{"formula": "Rb₂PdF₆", "sg": "Fm-3m, #225", "xc": "DFT (r2SCAN)", "lowest q = 0 optical phonon frequency ν_opt (minus sign if imaginary) [cm^-1]": 81.35}
{"formula": "cobalt metal (Co)", "sg": "Fm-3m, #225", "xc": "DFT-PBE", "second-order elastic constant C12 [GPa]": 170.2, "second-order elastic constant C44 [GPa]": 142.7, "maximum site-projected spin moment [Bohr magnetons]": 1.683, "Poisson's ratio ν_H in the Hill approximation": 0.292, "longitudinal sound velocity v_l (polycrystalline) [km s⁻¹]": 6.212, "polycrystalline shear wave velocity [km s⁻¹]": 3.364, "observed": "C12 160 GPa (298 K), C44 92 GPa (298 K), Poisson's ratio 0.337 (β (fcc), 298 K); Co (P63/mmc): transverse speed of sound 3.1 km/s (293 K); Co (cubic close-packed (fcc), nanocrystalline, Fm-3m): ordered moment 1.8 μB (film, 21.6 nm, for Co, 300 K, SQUID magnetometry); Co (fcc + hcp): longitudinal speed of sound 5.749 km/s (polycrystal, cast, mixed 33% fcc and 67% hcp)"}
{"formula": "ordered NaTa₀.₅Nb₀.₅O₃", "sg": "R3, #146", "case": "+1% biaxial strain in the (0001) plane", "xc": "DFT-PBEsol", "V/N [A^3/atom]": 12.0}
{"formula": "gallia (Ga₂O₃)", "sg": "R3m, #160", "case": "on the lattice of Al2O3", "xc": "DFT-PBE", "lowest q = 0 optical phonon frequency ν_opt (minus sign if imaginary) [cm^-1]": 129.3}
{"formula": "NaMgF3", "sg": "Pnma", "case": "+2.25% biaxial strain in the (001) plane, other dimensions held", "xc": "DFT-PBEsol", "remark": "without LO-TO splitting", "highest phonon wavenumber at q = 0 (without LO–TO splitting) [cm^-1]": 462}
{"formula": "SnSeTe", "sg": "P3m1, #156", "case": "-1% biaxial strain in the (0001) plane", "xc": "PBE+D3(BJ)", "V/N [A^3/atom]": 26.9}
{"formula": "CdI2-type titanium(IV) telluride", "xc": "DFT-PBE", "remark": "without LO-TO splitting", "highest phonon wavenumber at q = 0 (without LO–TO splitting) [cm^-1]": 254}
{"formula": "rock-salt TiC", "sg": "Fm-3m", "case": "+2% uniaxial strain along [001]", "xc": "DFT-PBE", "lowest q = 0 optical phonon frequency ν_opt (minus sign if imaginary) [cm^-1]": 466.8}
{"formula": "iron diboride (FeB₂)", "sg": "Pnma, #62", "case": "+2% biaxial strain in the (010) plane", "xc": "hybrid DFT (HSE06)", "calculated E_g^dir [eV]": 1.434}
{"formula": "ordered Mg₀.₂₅Zn₀.₇₅O", "sg": "I-42m, #121", "case": "-3% biaxial strain in the (100) plane", "xc": "rigid-ion Morse (force field)", "V/N [A^3/atom]": 11.6}
{"formula": "Hf₃Ta₃BC₅", "sg": "Cm, #8", "case": "+0.8% biaxial strain in the (001) plane", "xc": "DFT (r2SCAN)", "electronic DOS in a window of about ±0.4 eV centered on the Fermi energy [states/eV per atom]": 0.246}
{"formula": "NiCu₃", "sg": "I4/mmm, #139", "xc": "EAM (force field)", "V/N [A^3/atom]": 11.6}
{"formula": "Ca₂BiH", "sg": "P-6m2, #187", "case": "at 6 GPa", "xc": "DFT (LDA)", "hole effective mass m_h* harmonically averaged over directions [m_e]": 0.860}
{"formula": "BiSb₃Te₆", "sg": "Cm, #8", "case": "+2.4% biaxial strain in the (100) plane, other dimensions held", "xc": "PBE+D3(BJ)", "ΔE vs. the undeformed cell [meV per atom]": 10.69, "mean in-plane normal stress in the tension-positive convention [GPa]": 2.114}
{"formula": "Ag2CuPb", "sg": "Pmn21", "xc": "PBE+D3", "remark": "doubtful: it includes the strain energy of another functional's geometry", "E_form [eV atom⁻¹]": 0.07}
{"formula": "BiSbSe₃", "case": "two-dimensional structure", "xc": "DFT-PBE", "conduction band minimum below the vacuum level [eV]": 5.05}
{"formula": "PtNi", "sg": "R-3m, #166", "xc": "DFT-PBEsol", "magnetic moment [Bohr magnetons per atom]": 0.48, "observed": "Ni0.5Pt0.5 (alloy, Fm-3m): saturation moment per atom 0.22 μB (average moment per atom)"}
{"formula": "ordered Ge₀.₅Si₀.₅C", "sg": "P-6m2, #187", "xc": "PBE+D2", "V/N [A^3/atom]": 14.2}
{"formula": "CrTiNbN₃", "sg": "P-3m1, #164", "case": "+1.2% uniaxial strain along [0001]", "xc": "DFT-PBEsol", "lattice parameter a [Å]": 2.996, "lattice parameter c [Å]": 14.59, "density ρ [g/cm3]": 6.874, "average distance from each atom to its closest neighbor [Å]": 2.099, "distance from nitrogen to the closest atom in its first coordination shell [Å]": 2.055, "maximum distance from N to its first-shell neighbors [Å]": 2.181}
{"formula": "antimony(III) sulfide (Sb₂S₃)", "case": "two-dimensional structure, -2% uniaxial strain in its plane, at right angles to a shortest lattice vector", "xc": "DFT (LDA)", "remark": "doubtful: the k-points may have missed a band edge, or a crossing of bands", "hole effective mass m_h* harmonically averaged over directions [m_e]": 0.830}
{"formula": "Co₂Pd", "sg": "P-3m1, #164", "case": "-3% biaxial strain in the (0001) plane", "xc": "LDA (VWN)", "magnetic moment [Bohr magnetons per atom]": 1.19}
{"formula": "ordered Cd₀.₅Zn₀.₅Se", "sg": "R3m, #160", "case": "+4.5% biaxial strain in the (0001) plane, other dimensions held", "xc": "Stillinger-Weber (force field)", "remark": "without LO-TO splitting", "highest phonon wavenumber at q = 0 (without LO–TO splitting) [cm^-1]": 289}
{"formula": "CaNbAsO₆", "sg": "P312, #149", "xc": "DFT-PBE", "second-order elastic constant C33 [GPa]": 113.1, "second-order elastic constant C44 [GPa]": 37.91, "Poisson's ratio ν_H in the Hill approximation": 0.302, "longitudinal sound velocity v_l (polycrystalline) [km s⁻¹]": 6.218, "polycrystalline shear wave velocity [km s⁻¹]": 3.311, "Debye temperature Θ_D from the average sound velocity [K]": 469.4}
{"formula": "H2CdO2", "sg": "P-3m1", "case": "-1.5% uniaxial strain along [0001]", "xc": "HSE06@PBE", "calculated E_g^dir [eV]": 3.665}
{"formula": "Sr2HfTiO6", "sg": "Amm2", "xc": "WC", "remark": "doubtful", "hole effective mass m_h* harmonically averaged over directions [m_e]": 1.354}
{"formula": "LiCdPdSn", "sg": "F-43m, #216", "xc": "PET-MAD-S 1.6 (machine-learned potential)", "B_0 [GPa]": 76}
{"formula": "NaMgSb", "sg": "P4/nmm, #129", "xc": "hybrid DFT (HSE06)", "calculated band-gap energy [eV]": 1.65}
{"formula": "ScAsSe2Te", "case": "sheet", "xc": "hybrid DFT (HSE06)", "remark": "doubtful: the step to a band edge, which was taken from another method's bands, may not hold here", "calculated band-gap energy [eV]": 1.86}
{"formula": "ordered HfSe₀.₅Te₁.₅", "sg": "P3m1, #156", "case": "on the lattice of W2SeTe3", "xc": "PBE+D3(BJ)", "average distance from each atom to its closest neighbor [Å]": 2.768, "⟨d_NN⟩ (Hf site, 6-fold coordination) [Å]": 2.792}
{"formula": "SrCu₄As₂", "sg": "R-3m, #166", "xc": "DFT-PBEsol", "V/N [A^3/atom]": 16.5, "observed": "volume 17.08 Å³/atom (diffraction)"}
{"formula": "β-quartz silicon dioxide", "xc": "rigid-ion Morse (force field)", "lowest q = 0 optical phonon frequency ν_opt (minus sign if imaginary) [cm^-1]": -76.64}
{"formula": "Cd5S3Se2", "sg": "R3m", "case": "+1% biaxial strain in the (0001) plane", "xc": "PET-OMAD-S+D3(BJ) (machine-learned potential)", "lowest q = 0 optical phonon frequency ν_opt (minus sign if imaginary) [cm^-1]": 22.36}